Crystal	Space group	Case	Theory	Result	measured
Na5Ru19P12	P-62m	-	r²SCAN	heat of formation -0.53 eV/atom	-
Sn15SiO32	Fmmm	-	B3LYP	calculated energy band gap 2.88 eV	-
TaWO5	C2/c	-	r²SCAN+U	maximum local magnetic moment 0.41 Bohr magnetons; volume magnetization μ0M 0.00 T; energy gain of the FM state over the most stable alternative spin configuration -6 meV per magnetic atom	-
rhombohedral Ba3Mo2O9	R-3c	-	r²SCAN	ε∞ (r2SCAN) 4.13	-
chalcopyrite AgGaSe2	I-42d	-	r²SCAN+rVV10	V/N 24.5 Å^3/atom	volume = 24.42 Å³/atom (diffraction)
cubic Cd3MgTe4	P-43m	substitutional Ge on the Te site	r²SCAN+rVV10, against HSE06's band edges	donor energy level below the bottom of the conduction band 1.71 eV; defect acceptor level above the valence band edge 0.91 eV; energy separation between the deepest defect level and the nearest band edge 0.91 eV; peak emission energy Eem of the defect 0.74 eV; classical energy barrier to non-radiative capture at the defect 0.41 eV	-
triclinic AlCa2FO9Si2Sn	P1	ion: H, by: interstitial, directions: 3	r²SCAN (on a learned potential's structures, which DFT didn't relax again where its forces were small, with any size correction from that potential's own relaxations)	migration energy Em for 3D diffusion of H_i 1.153 eV	-
monoclinic Gd12O28PTa3	C2/m	-	r²SCAN	calculated energy band gap 3.55 eV	-
hexagonal Fe2Ge3Mn3	P6_3/mcm	-	r²SCAN	minimum anti-site pair energy 0.34 eV	-
NiIrSi2	Pmc21	(110) surface	r²SCAN	r2SCAN Ead(H2O) -0.71 eV; r2SCAN Ead(NH3) -1.23 eV; adsorption energy of H2O relative to that of NH3 at the r²SCAN level 0.526 eV	-
monoclinic Nb36O96SnSr5	C2	-	r²SCAN0	r²SCAN0 energy gap Eg 3.68 eV	-
tetragonal O2Sr	I4/mmm	-	r²SCAN	calculated energy band gap 3.50 eV	-